At the r²SCAN+rVV10 level, SrAl2Se4 (Ama2) shows a formation enthalpy of -1.46 eV per atom.
At the r²SCAN level, Ni2CoGaSe4 (Cm) shows a calculated VBM–CBM gap of 0.35 eV.
According to HSE, K5As2O4(N3)3 (P1) has a calculated VBM–CBM gap of 5.09 eV.
According to r²SCAN, Hf4Zr2N (C2/m) has a total magnetic moment per atom of 0.00 μB per atom.
According to r²SCAN, ThPt (Pnma) has a formation enthalpy of -1.29 eV per atom.
According to r²SCAN, LaIr2GaSn (P4/nmm) has a calculated density of 11.62 g/cc, an energy relative to competing phases of 9 meV/atom, a cohesive energy of 5.61 eV per atom and a density of states at the Fermi energy of 0.46 per eV per atom.
According to r²SCAN, ordered GeSe0.5S0.5 (P21/m) has a formation enthalpy of -0.22 eV per atom.
According to r²SCAN, Mn2In2O7 (Fd-3m) has a formation enthalpy of -1.95 eV per atom.
According to r²SCAN, Sc2Co17 (R-3m) has a maximum local moment m_max of 1.95 Bohr magnetons, a spontaneous magnetization of 1.45 T, an abs(P(E_F)) of 63 % and a magnetic energy difference ΔE = E_other − E_FM (lowest-energy other order) of 104 meV per magnetic atom.
According to r²SCAN+rVV10, TaSeS (P63mc) has a volume of 20.9 Å^3/atom.
According to r²SCAN0, NaLi(BF4)2 (C2/m) has a formation enthalpy of -3.27 eV per atom.
At the r²SCAN level, Ruddlesden–Popper NaSmTiO4 (P4/nmm) shows a volume of 12.7 Å^3/atom.
According to r²SCAN+rVV10 with independent particles and HSE06's gap, at 589 nm, RbCuS (P63/mmc) (gap: HSE06, wavelength: 589, thickness: 500) has a RI at 589 nm of 2.38 and a Δn at 589 nm of 0.394.
According to r²SCAN+rVV10, CsNa2Sb (Fm-3m) has an elastic shear modulus of 11 GPa and an E of 27 GPa.
According to r²SCAN, Pt4AlSi (P4/mmm) has a formation enthalpy of -0.86 eV per atom.
According to r²SCAN, CsCd3ScS5 (R3m) has a total magnetic moment per atom of 0.00 μB per atom.
According to HSE06+D3, ZrSnSe3 (Pnma) has a formation enthalpy of -1.12 eV per atom.
At the r²SCAN level, LuTa2WB8 (P6/mmm) shows a volume of 9.4 Å^3/atom.
According to r²SCAN+rVV10, ordered Hg0.5Cd0.25Zn0.25Te (I-42m) has an elastic shear modulus of 16 GPa and an E of 42 GPa.
At the r²SCAN level, CdCN2 (R-3m) shows a formation enthalpy of -0.02 eV per atom.
At the r²SCAN level, TiP2 (Pnma) (nonmagnetic calculation) shows a volume of 14.2 Å^3/atom.
At the r²SCAN level, ScZnAl (P-62m) shows a formation enthalpy of -0.43 eV per atom.
At the r²SCAN level, NaHgIn (P63/mmc) shows a total magnetic moment per atom of 0.00 μB per atom.
At the r²SCAN level, filled skutterudite CeFe4As12 shows a compression modulus of 126 GPa.
According to HSE, NaCaSb (P-62m) has a calculated VBM–CBM gap of 1.52 eV.
At the r²SCAN+rVV10 level, K2Ag2SiTe4 (P2/c) shows a calculated density of 4.92 g/cc, an energy relative to competing phases of 1 meV/atom and a cohesive energy of 3.11 eV per atom.
According to HSE, Ba2YGaTe5 (P-1) has a calculated VBM–CBM gap of 1.67 eV. When Ba2YGaTe5 (Cmc21) is measured, the band gap is 1.08 eV (powder, diffuse reflectance).
At the r²SCAN level, O3-NaTiS2 (R-3m) shows a total magnetic moment per atom of 0.00 μB per atom.
At the r²SCAN level, Cu3MnO4 (Pmma) (remark: the magnetic order is undecided) shows a maximum local moment m_max of 2.57 Bohr magnetons, a spontaneous magnetization of 0.00 T and a magnetic energy difference ΔE = E_other − E_FM (lowest-energy other order) of -51 meV per magnetic atom.
At the r²SCAN level, CrTh2VS6 (P21/c) shows a current spin polarization P (maximized over direction) of 0.0 %, a largest altermagnetic band splitting of 0.00 eV, a mean altermagnetic spin-splitting energy ⟨ΔE⟩ of 0.000 eV and an E(lowest non-altermagnetic order) − E(lowest altermagnetic order) of -2.2 meV per magnetic atom.
At the r²SCAN level, KMnS2 (I-4m2) shows a volume of 23.2 Å^3/atom.
At the HSE level, HBr3 (P-1) shows a calculated smallest direct band-gap energy E_g,dir of 3.05 eV.